First-principles data

crystal & space group & case & functional & remark & result & lab value \\
\hline
InAlO3 & R3m & - & GW (G₀W₀@PBEsol) & - & calculated E_gap 3.98 eV & - \\
ordered Na0.5Li0.5GeTaO5 & C2, No. 5 & at p = 2 GPa & HSE06@PBE & - & calculated smallest direct gap 5.362 eV & - \\
Mg3SeTe2 & Imm2, No. 44 & - & r2SCAN & without LO-TO splitting & top zone-centre optical mode 285 1/cm & - \\
ordered Ge0.25Si0.75 & P3m1, No. 156 & at p = 1 GPa & revPBE & without LO-TO splitting & top zone-centre optical mode 483 1/cm & Ge0.25Si0.75 (diamond-type random alloy, Fd-3m): highest zone-centre phonon 502 cm⁻¹ (film, 300 K, Raman scattering) \\
Li3Cu4NbO8 & C2/m, No. 12 & -1.2% strain applied along the [001] axis & PBEsol & - & density of states N(E) averaged over approximately E_F ± 0.4 eV 0.248 states/eV per atom; spin polarization ratio near the Fermi energy -0.15 %; largest local magnetic moment (spin contribution) 0.532 Bohr magnetons; strain energy E_s 0.736 meV per atom; uniaxial tensile stress (negative in compression) -1.927 GPa & - \\
NiCu2Zn & P4/mmm, No. 123 & - & PET-OMat-S (machine-learned potential) & without LO-TO splitting & top zone-centre optical mode 250 1/cm & - \\
β-quartz SiO2 & - & - & PET-OMat-S+D3(BJ) (machine-learned potential) & - & cell volume per atom 13.8 A^3/atom & volume 13.23 Å³/atom (diffraction) \\
ZrTiMn & Imma, No. 74 & - & PBE & - & cell volume per atom 16.5 A^3/atom & - \\